Computed values

10^18 cm⁻³ Ta-doped WSe2 from growth at 1100 °C and anion share 0.1 was studied in VASP (PBEsol with hybrid band edges), where its log10 of the holes per cm³ equals 17.27, its acceptor level equals 0.158 eV, its log10 of the solubility per cm³ equals 20.84 and its supersaturation equals -1.40 eV.
orthorhombic Zn3AsI3 [No. 36] was studied in HSE06, where its calculated band gap equals 2.59 eV.
Si: the Si(001) surface with 6 F added, structure 3ceef3 was studied in r2SCAN, where its energy from the start equals -3.63 eV.
magnesium-doped AlN with a dopant concentration of 10^16.5 cm⁻³, annealed at 800 °C after growth at 950 °C, an anion share of 0.8 and a hydrogen partial pressure of 10^−1 bar was studied in our DFT code (r2SCAN) (remark: hydrogen from H2 or its compound with the anion, whichever gives it the lower chemical potential; an upper limit), where its log10 of the compensating charge per cm³ equals 12.
Within HSE06, orthorhombic Na2SiS3 [No. 36] is found to have a calculated least direct gap of 4.30 eV.
HfS2 [P63mc] was studied in vdW-DF-cx, where its calculated band gap equals 0.99 eV. In experiments on HfS2 (1T layered, P-3m1), the band gap is 2.0 eV.
P on S's site in Al4Te3S3 [Cm] was studied in the study of a defect (r2SCAN+rVV10, against HSE06's band edges, with one trapped carrier's self-interaction removed), where its defect's formation energy in mid-gap, under the growth that favours it equals 0.57 eV.
Within r2SCAN, tetragonal NbO(PO4) is found to have a mean surface energy of the equilibrium shape of 0.77 J/m², an elongation of the equilibrium shape of 1 and a formation energy of a 5 nm particle of -2.592 eV per atom.